ilmenite-type NaMnCl$_3$(10-11) slab, 21.6 Å film
functional: hybrid DFT (HSE06)
theoretical energy gap: 4.89 eV

KBrF$_4$ (space group I4/mcm)
functional: DFT (r2SCAN)
cell parameter a: 6.170 Å
unit-cell edge length c: 11.06 Å
experiment: a = 6.1, c = 11.051 Å (single crystal, 100 K, single-crystal X-ray diffraction)